Computed values

crystal	symmetry	case	theory	result	observed
GeNbSe	P4/nmm	-	DFT-r2SCAN	mean imaginary relative permittivity ε″ due to interband transitions in the 800–2500 nm range 11.0; average C_abs/V of a small sphere in water (λ = 700–1350 nm) 5.9 μm² per μm³; average C_abs/V of a small sphere in water (λ = 400–700 nm) 10.4 μm² per μm³	-
Ga3OBr5	P-1	element: O	BSE on r2SCAN	energy of the first O K-edge peak below the conduction band minimum (BSE) 0.9 eV; linear dichroism in O K-edge XAS 4.57 Mb	-
LaPaO4	I4_1/amd	-	DD-r2SCANH with spin-orbit coupling	calculated energy band gap 4.99 eV	-
CsHo2Te3	R3m	-	r2SCAN, from the Fermi surface	direction-averaged plasma frequency 2.74 eV	-
Y4Al2O9	P21/c	-	DFT-HSE06	calculated energy band gap 6.04 eV	-
Li2LuYFe2H12	P-4m2	-	DFT-r2SCAN	crystallographic density D_x 4.41 g/cm3; formation energy ΔE_cp relative to the most competing phases 138 meV per atom; atomization energy per atom 3.11 eV atom⁻¹	-
Y2HPO2	Cmcm	-	r2SCAN+D4	formation energy -2.56 eV atom⁻¹	-
K3Bi3Ti4V2O18	P2	-	DFT-r2SCAN	crystallographic density D_x 5.57 g/cm3; formation energy ΔE_cp relative to the most competing phases 38 meV per atom; atomization energy per atom 5.50 eV atom⁻¹	-
TlPF6	C2/c	-	r2SCAN+rVV10	average volume per atom 14.2 Å3/atom	TlPF6 (Pa-3): volume = 15.64 Å³/atom (diffraction)
Ba3Ir	Cmcm	-	DFT-r2SCAN	v_F (rms) 3.57 10⁵ m/s; plasma frequency ω_p along a 3.47 eV; plasma energy along the b direction 1.89 eV; plasma energy along the c direction 2.20 eV	-
Ca2TiS4	Pbam	-	r2SCAN+rVV10	formation energy -2.00 eV atom⁻¹	-
Cu4B9Se9	P-1	-	DFT-r2SCAN	average volume per atom 19.6 Å3/atom	-
ThIrH	P-6m2	-	DFT-r2SCAN	average volume per atom 17.4 Å3/atom	-
Cd2InSbTe2	Pmn2_1	-	r2SCAN+rVV10	shear modulus of elasticity 16 GPa; elastic modulus 43 GPa	-
CsCu3O2	P-3m1	temperature: 600, bands: hse06, carriers: holes, doping: 19	perturbation theory (r2SCAN+U)	ε_∞ used in AMSET 4.0	-
NbV3O10	P2_1	-	r2SCAN+U	average volume per atom 15.4 Å3/atom	-